Simulation summary

GeLa2MoO8 in I-4, V_O^{×} defect (next to 1 Ge), 24-atom cell, from the pure elements by r2SCAN meta-GGA => E_form 4.3 eV
(010)-oriented CrCu2Na2Te4 surface in C2/m, 5.9 Å film by r2SCAN meta-GGA => density of electronic states g(E) within roughly 0.2 eV on either side of the Fermi level 0.159 states/eV per atom, spin polarization near the Fermi level 98.15 %, max. atomic spin moment ms 3.665 μB
AlCo3Sc2, (10-10)-oriented slab, about 9 Å thick (on the ordered crystal's own axes), with Ir for the outermost Co by HSE06 hybrid DFT => calculated bandgap energy 0.0 eV
RhAu8 in I4/mmm by r2SCAN meta-GGA => volumetric mass density 18.08 g/cc, average nearest-neighbor distance 2.848 angstrom, unit-cell edge length a 8.648 angstrom, lattice constant c 4.122 angstrom, mean bond length at the Au site for 12-fold coordination 2.896 angstrom
AlB2-type B2Nb in P6/mmm, Br_B defect, 12.5% Br by r2SCAN meta-GGA => density of electronic states g(E) within roughly 0.4 eV on either side of the Fermi level 0.388 states/eV per atom
AuIn3Pd12 in P4/mmm, Pb_In defect (site 2 of 2), 1 in 6 by optB88-vdW => density of electronic states g(E) within roughly 0.4 eV on either side of the Fermi level 0.802 states/eV per atom
Ag2AsCuO4 in P1, H_O defect (site 3 of 4), 1 in 16 by DFT (PBEsol) (remark: doubtful: the moment doesn't fit the electron count, so bands are partly filled on this k-mesh) => total spin magnetic moment of the cell 0.860 μB, max. atomic spin moment ms 0.329 μB
MgZn4O5 in Immm by HSE06 hybrid DFT => calculated largest energy gap near the Fermi level 3.130 eV, calculated E_LUMO − E_HOMO 3.130 eV; vs measured: Mg0.2Zn0.8O (wurtzite, P63mc): band gap 3.58 eV (film, 300 K, UV-Vis transmittance and reflectance)
Ge5Si8Sn in Cm, V_Ge^{×} defect (next to 1 Ge, 1 Si and 2 Sn), 42-atom cell, from the pure elements by DFT-LDA (remark: doubtful: it includes the strain energy of another functional's geometry) => E_form 1.9 eV
ordered In0.5Ga1.5S3 in P1 by HSE03 => threshold energy for strong absorption (10 per micrometer) 3.832 eV, R(589 nm) 18.52 %, n at 589 nm 2.511, optical constant k at λ = 589 nm 0.000, n at 193 nm 2.629, optical constant k at λ = 193 nm 1.646
(10-11)-oriented O3SrTi surface in R-3, 13.3 Å film by r2SCAN+D3(BJ) => ionization potential (IP) 4.9 eV; vs measured: O3SrTi (cubic perovskite, Pm-3m): ionisation energy 7.5 eV ((001) face, photoelectron spectroscopy)
RuFeIr4 in Pmmm, (110) surface, 8.7 Å film by DFT (PBEsol) => density of electronic states g(E) within roughly 0.2 eV on either side of the Fermi level 1.178 states/eV per atom, spin polarization near the Fermi level -9.12 %, max. atomic spin moment ms 2.728 μB
AlCl6Sc in R3, ultrathin sheet, 1 layer by r2SCAN meta-GGA => ionization potential (IP) 8.4 eV
(100)-oriented Ga2V3 surface in P4/mbm, 9.8 Å film by r2SCAN meta-GGA => surface energy per unit area 2.6 J m-2
Ag3AsO4 in P-43n by DFT-LDA => density of electronic states g(E) within roughly 0.4 eV on either side of the Fermi level 0.326 states/eV per atom
Co3CuMn2Ni2 in Fmmm by DFT (PBEsol) => mean bond length at the Cu site for 12-fold coordination 2.467 angstrom